DFT results

Task: estimate the rev-vdW-DF2 result for PdNb2S6 in C2/m.
Answer: volume 19.1 Å³ per atom

Task: estimate the BLYP+D3(BJ) result for CuAg7O4 (copper silver oxide) in R-3m, no. 166 (under biaxial strain of -2% in the (10-10) plane).
Answer: volume 17.3 Å³ per atom

Q: What does PET-OMat-S (machine-learned potential) give for ζ-Mn2N (+1.2% uniaxial deformation along [001])?
A: The volume is 9.8 Å³ per atom.

Q: What does PBEsol give for La5Pb3Br (lanthanum lead bromide) in P6_3/mcm, no. 193?
A: The volume is 31.0 Å³ per atom.

Q: What does r2SCAN give for Ag3Sb (silver antimonide) in Pmm2, no. 25?
A: The volume is 19.7 Å³ per atom.
Experimentally, it has a volume of 18.93 Å³/atom (diffraction).

Task: estimate the LDA result for rock-salt SnSb in Fm-3m, no. 225.
Answer: volume 27.6 Å³ per atom
When it is measured, the volume is 28.79 Å³/atom (diffraction).

Q: What does GFN1-xTB (tight binding) give for TiSnPt2S8 (titanium tin platinum sulfide) in C2/m, no. 12 (under biaxial strain of +1.2% in the (001) plane) (remark: doubtful: it relaxed to a cell whose proportions differ from the given one's by over 8%)?
A: The volume is 19.4 Å³ per atom.

Q: What does optB88-vdW give for GaNbS4 (gallium niobium sulfide) in R-3m, no. 166?
A: The volume is 19.7 Å³ per atom.